DFT results

ZnMgSSe [Pmm2], at 1 GPa by HSE => theoretical band gap 3.2 eV
MgMoN2 (magnesium molybdenum nitride) [P63/mmc], -0.8% uniaxial strain along [11-20] by LDA => theoretical band gap 0.8 eV
intermetallic Pd2Zn3 [R-3m] by HSE => theoretical band gap 0.0 eV
tetragonal zinc diphosphide by HSE => theoretical band gap 2.2 eV [experiment: band gap = 2.22 eV (4.2 K, indirect absorption edge)]
ScAl5N6 [P-4m2], -1.6% biaxial strain in the (110) plane by r²SCAN => theoretical band gap 3.1 eV
Pb5Se3Te2 [R3m] by GGA-PBEsol => theoretical band gap 0.4 eV
LaAlPb [I41md], on the lattice of LaAlGe by GGA-PBEsol => theoretical band gap 0.0 eV
CaRb2Cl2Br2 [I4/mmm] by HSE => theoretical band gap 5.7 eV